- Nb1 O4 Sc1 (I41/a): DFT-HSE06 calculated band gap 5.0 eV [expt.: Nb1 O4 Sc1 (monoclinic wolframite-type, P2/c): band gap 4.8 eV (powder, UV-vis diffuse reflectance)]
- C1 N3 Nb4 (Pmm2): DFT-r2SCAN calculated band gap 0.0 eV
- SrSi (R-3m): r2SCAN+D3(BJ) calculated band gap 0.0 eV
- As1 La1 Sc1 (P4/nmm): DFT-HSE06 calculated band gap 0.0 eV